First-principles data

Ga3Al4PAs6 (No. 8) by r2SCAN → calculated band gap 1.7 eV
Ti4Ge2Ni3Si3 (No. 5) by PBEsol → calculated band gap 0.0 eV
rosiaite (lead metaantimonate) by HSE06@PBE → calculated band gap 3.1 eV; vs expt.: band gap = 3.54 eV (powder, UV-vis diffuse reflectance)
ZrSiSe (zirconium silicon selenide) (No. 129), (100) facet, 9.0 Å film by HSE06 → calculated band gap 0.0 eV
baddeleyite titanium dioxide, (001) facet, 5.0 Å film by PBE → calculated band gap 2.8 eV; vs expt.: bulk TiO2 (phase not stated): band gap = 3.03 eV (0 K)
ScInGa2O6 (No. 8) by RPBE → calculated band gap 2.5 eV
TaW2N3 (No. 189) by PBE → calculated band gap 0.0 eV
GeSc2SeTe3 (No. 44) by LDA → calculated band gap 0.3 eV